compound & symmetry & system & functional & remark & result & experimental value \\
\hline
Pd$_3$Au$_3$Sn$_2$ & P-6m2, no. 187 & on the lattice of Ni3Au3Sn2 & PBEsol & - & N(E) within ~0.2 eV of E$_F$ 0.366 states/eV per atom & - \\
HfVCd & I4mm, no. 107 & - & PBE & - & N(E) within ~0.2 eV of E$_F$ 0.959 states/eV per atom; average Fermi velocity 2.657 10⁵ m/s & - \\
WReO$_6$ & P4/mmm, no. 123 & -3.6% biaxial strain in the (001) plane, other dimensions held & r2SCAN & - & N(E) within ~0.2 eV of E$_F$ 0.157 states/eV per atom & - \\
Pd$_6$GeSi$_2$ & P-6, no. 174 & - & r2SCAN & doubtful: the k-mesh, or the interpolation on it, may be too coarse & N(E) within ~0.2 eV of E$_F$ 0.204 states/eV per atom & - \\
AlB2-type VB2 & P6/mmm & - & r2SCAN & - & N(E) within ~0.2 eV of E$_F$ 0.381 states/eV per atom; average Fermi velocity 5.062 10⁵ m/s; isotropic shear modulus μ (Hill approximation) 254.3 GPa; Hill Young's modulus E$_H$ 593.6 GPa; C$_{11}$ 718.9 GPa; C$_{12}$ 125.7 GPa & Young's modulus = 510 GPa \\
Mo$_3$Cr$_3$Pb$_2$ & R32, no. 155 & - & PBE & - & N(E) within ~0.2 eV of E$_F$ 0.830 states/eV per atom; spin polarization ratio near the Fermi energy 25.42 %; largest atomic spin magnetic moment 1.129 μ_B & - \\
ZrSnSe4 & P-4m2 & at 2 GPa & LDA & - & N(E) within ~0.2 eV of E$_F$ 0.193 states/eV per atom & - \\
VWN$_2$ & Imm2, no. 44 & +1% biaxial strain in the (010) plane & rev-vdW-DF2 & - & N(E) within ~0.2 eV of E$_F$ 0.524 states/eV per atom; average Fermi velocity 3.775 10⁵ m/s & - \\
Co5Cu & P-62m & +3.6% uniaxial strain along [1-100] & WC & - & N(E) within ~0.2 eV of E$_F$ 0.774 states/eV per atom; spin polarization ratio near the Fermi energy -59.47 %; largest atomic spin magnetic moment 1.655 μ_B & - \\
Mg$_2$YSbO$_2$ & I4/mmm, no. 139 & at 4 GPa & PBEsol & - & N(E) within ~0.2 eV of E$_F$ 0.025 states/eV per atom & - \\
carborundum (SiC) & Pmma, no. 51 & at 4 GPa & GFN1-xTB (tight binding) & - & N(E) within ~0.2 eV of E$_F$ 0.169 states/eV per atom; average Fermi velocity 7.078 10⁵ m/s & - \\
omega-phase titanium & - & - & PBE & - & N(E) within ~0.2 eV of E$_F$ 0.919 states/eV per atom; average Fermi velocity 2.458 10⁵ m/s & - \\
LuNi$_4$Sn & F-43m, no. 216 & - & AM05 & - & N(E) within ~0.2 eV of E$_F$ 0.907 states/eV per atom & - \\
tetragonal dimolybdenum boride & I4/mcm, no. 140 & +2% biaxial strain in the (001) plane, other dimensions held & PBEsol & - & N(E) within ~0.2 eV of E$_F$ 0.756 states/eV per atom; E$_{strained}$ − E$_{unstrained}$ 19.62 meV/atom; ⟨σ$_∥$⟩ (tension positive) 12.90 GPa & - \\
yttrium nickel borocarbide (YNi$_2$B$_2$C) & I4/mmm, no. 139 & at 6 GPa & PBE & - & N(E) within ~0.2 eV of E$_F$ 0.458 states/eV per atom; Drude ħω_p (rms average over x, y and z) 4.580 eV; in-plane Drude plasma frequency 4.806 eV; intraband plasma frequency ω$_p$ (E ∥ c) 4.090 eV; mean ρ$_0$ × λ over crystal directions 10.22 10⁻¹⁶ Ω m²; ρλ figure of merit for basal-plane transport 9.313 10⁻¹⁶ Ω m² & YNi2B2C (I4/mmm) at ambient pressure: plasma energy = 4.25 eV (reflectance and EELS), plasma energy = 4.25 eV (by reflectance and electron energy loss) \\
MnNi6Pt & P4/mmm & - & PBEsol & doubtful & N(E) within ~0.2 eV of E$_F$ 1.564 states/eV per atom; spin polarization ratio near the Fermi energy -32.06 %; largest atomic spin magnetic moment 3.097 μ_B & - \\
rock-salt zirconium(III) nitride & Fm-3m, no. 225 & - & LDA & - & N(E) within ~0.2 eV of E$_F$ 0.319 states/eV per atom; average Fermi velocity 10.56 10⁵ m/s & - \\
GeGa2Te4 & R-3m & on the lattice of GeSc2Te4 & LDA & - & N(E) within ~0.2 eV of E$_F$ 0.597 states/eV per atom & - \\
MgSnSeTe & P-6m2 & at 1.5 GPa & LDA & - & N(E) within ~0.2 eV of E$_F$ 0.514 states/eV per atom & - \\
LiLaCdSb$_2$ & Pmmm, no. 47 & - & r2SCAN & - & N(E) within ~0.2 eV of E$_F$ 0.330 states/eV per atom; isotropic shear modulus μ (Hill approximation) 24.34 GPa; Hill Young's modulus E$_H$ 62.87 GPa; Hill-averaged Poisson ratio 0.291; longitudinal sound velocity v$_l$ (polycrystalline) 3.615 km s⁻¹; speed of sound (shear waves, polycrystal) 1.962 km s⁻¹ & - \\
tungsten(VI) sulfide (WS$_3$) & Pm-3m, no. 221 & - & r2SCAN & - & N(E) within ~0.2 eV of E$_F$ 0.609 states/eV per atom & - \\
WPI & - & ultrathin sheet, +3% biaxial strain in its plane & PBEsol & doubtful & N(E) within ~0.2 eV of E$_F$ 0.403 states/eV per atom & - \\
Ag$_2$CdPb & F-43m, no. 216 & - & revPBE & - & N(E) within ~0.2 eV of E$_F$ 0.362 states/eV per atom; average Fermi velocity 10.67 10⁵ m/s & - \\
ordered CdS$_{0.5}$Se$_{0.5}$ & P4/mmm, no. 123 & at 4 GPa & PBE & - & N(E) within ~0.2 eV of E$_F$ 0.077 states/eV per atom & - \\
Na$_2$AgSn & P6$_3$/mmc, no. 194 & - & PBE+D3(BJ) & - & N(E) within ~0.2 eV of E$_F$ 0.531 states/eV per atom & - \\
Ir$_3$Te$_5$Se & Cm, no. 8 & +1.6% biaxial strain in the (010) plane & PBE & - & N(E) within ~0.2 eV of E$_F$ 0.205 states/eV per atom; E$_{strained}$ − E$_{unstrained}$ 6.459 meV/atom; ⟨σ$_∥$⟩ (tension positive) 2.657 GPa & - \\
Ag$_2$InN$_2$I & I-4m2, no. 119 & +1.5% biaxial strain in the (001) plane, other dimensions held & PBE & - & N(E) within ~0.2 eV of E$_F$ 0.343 states/eV per atom & - \\
RuCoNi & I4mm, no. 107 & - & r2SCAN & - & N(E) within ~0.2 eV of E$_F$ 1.128 states/eV per atom; average Fermi velocity 3.383 10⁵ m/s; spin polarization ratio near the Fermi energy -16.50 %; largest atomic spin magnetic moment 1.785 μ_B & - \\
TaMoS$_3$Se & P3m1, no. 156 & +0.8% biaxial strain in the (0001) plane & PBEsol & - & N(E) within ~0.2 eV of E$_F$ 0.417 states/eV per atom & - \\
Cr2Tl & I4/mmm & +1.5% uniaxial strain along [001], other dimensions held & r2SCAN & - & N(E) within ~0.2 eV of E$_F$ 0.793 states/eV per atom; average Fermi velocity 3.507 10⁵ m/s & - \\
Au$_3$Cu$_3$Sn$_2$ & P-6m2, no. 187 & - & LDA & - & N(E) within ~0.2 eV of E$_F$ 0.273 states/eV per atom & - \\
MnFePt$_3$Ni$_3$ & P-4m2, no. 115 & - & r²SCAN+rVV10 & - & N(E) within ~0.2 eV of E$_F$ 0.462 states/eV per atom; spin polarization ratio near the Fermi energy -35.08 %; largest atomic spin magnetic moment 3.780 μ_B & - \\